Computed values

We ran DFT (PBEsol) on cubic BAs (#216) (shear strain of +2.25% between the [110] and [001] directions) (remark: without LO-TO splitting) and found that its highest zone-center phonon frequency is 702 cm-1. Measurements on unstrained BAs (zinc blende, F-43m) find a highest zone-centre phonon of 697.7 cm⁻¹ (single crystal, Raman spectroscopy).
When AlB3N2As2 (Pmm2) (at 4 GPa) is calculated with rev-vdW-DF2, the mean electron effective mass is 0.42 m_e.
When Al3B5Sb8 (Imm2) is calculated with PET-OMat-S (machine-learned potential) (remark: doubtful: it includes the strain energy of another functional's geometry), the formation energy is 0.6 eV/atom.
We ran PET-OMat-S (machine-learned potential) on ordered Zr₀.₂₅Ti₀.₇₅Si (#6) (under biaxial strain of +0.75% in the (001) plane) and found that its energy relative to the unstrained cell is 1.474 meV/atom and its mean in-plane stress, positive in tension is 1.959 GPa.